According to r²SCAN, the (110) MoNiSi surface (No. 216) (t$_{film}$ = 5.9 Å) has a work function of 4.44 eV.
At the GGA-PBE level, the (010) Sc$_2$Nb$_2$AuAg surface (No. 8) (t$_{film}$ = 4.5 Å) shows a work function of 3.60 eV.
According to GGA-PBE, the (001) palladium monosilicide surface (No. 198) (t$_{film}$ = 4.9 Å) has a work function of 4.65 eV.
According to GGA-PBE, the (010) ordered NiGe$_{0.5}$Si$_{0.5}$ surface (No. 26) (t$_{film}$ = 11.2 Å) has a work function of 4.17 eV.
According to GGA-PBE, the (10$\bar{1}$0) YAgPb surface (No. 189) (t$_{film}$ = 19.6 Å) has a work function of 3.12 eV.
According to DFT-LDA, the (110) chromium disulfide surface (No. 122) (t$_{film}$ = 7.2 Å) (remark: doubtful: the cells may differ in a second way, such as a distortion that only some of them made, so their differences needn't come from the stated change) has a work function of 5.51 eV.
At the DFT-LDA level, the (0001) hexagonal close-packed titanium surface (t$_{film}$ = 9.3 Å) shows a work function of 4.58 eV. Measurements on it find a work function of 4.45 eV ((0001) face).
At the r²SCAN level, the (001) rock-salt thorium nitride surface (No. 225) (t$_{film}$ = 5.1 Å) shows a work function of 3.26 eV. Experimentally, ThN (Fm-3m) has a work function of 3.1 eV.
At the GGA-PBE level, a (0001)-oriented slab of metallic silver (approx. thickness 7 Å, Cu instead of the outermost Ag) shows a work function of 4.50 eV.
According to optB86b-vdW, a (001)-oriented surface of monteponite (cadmium monoxide) (t$_{film}$ = 9.6 Å) has a work function of 5.19 eV.
According to r²SCAN, the (110) surface of L10 CoNi (P4/mmm) (5.1 Å film) has a work function of 4.63 eV.
At the GGA-PBEsol level, the (010) surface of W3Ag2 (Fmmm) (8.9 Å film) shows a work function of 4.75 eV.
At the WC level, the (111) surface of AuCu3-type YSn3 (Pm-3m) (10.7 Å film) shows a work function of 3.93 eV.
At the GGA-PBEsol level, the (010) surface of Hf2SiSn (P21/m) (3.9 Å film) shows a work function of 4.33 eV.
At the r2SCAN+D3(BJ) level, a freestanding sheet of WNbTe₄ shows a work function of 5.08 eV.
At the GGA-PBEsol level, the (010) surface of PtPdSi2 (Pmc21) (6.0 Å film) shows a work function of 4.94 eV.
At the GGA-PBE level, the (010) ordered W$_{0.25}$Mo$_{0.75}$ surface (No. 65) (t$_{film}$ = 8.9 Å) shows a work function of 4.67 eV.
At the GGA-PBE level, the (110) L10 AuAg surface (t$_{film}$ = 12.3 Å) shows a work function of 4.59 eV.
At the GGA-PBE level, the (11$\bar{2}$0) WC-type molybdenum monophosphide surface (t$_{film}$ = 6.5 Å) shows a work function of 4.55 eV.
At the GGA-PBE level, a (110)-oriented slab of molybdenum (approx. thickness 9 Å, W instead of the outermost Mo) shows a work function of 4.85 eV.
At the GGA-PBE level, the (100) CoCuGe$_2$ surface (No. 31) (t$_{film}$ = 5.3 Å) shows a work function of 4.32 eV.
According to PW91, the (100) orthorhombic nickel monogermanide surface (t$_{film}$ = 10.6 Å) has a work function of 4.68 eV.
At the r²SCAN level, the (10-10) surface of MoN (P63/mmc) (5.0 Å film) shows a work function of 4.45 eV. When MoN (phase not stated) is measured, the work function is 5.33 eV (capacitor top electrode material).
At the r²SCAN level, the (110) surface of Nb3Mo4 (C2/m) (9.2 Å film) shows a work function of 3.70 eV.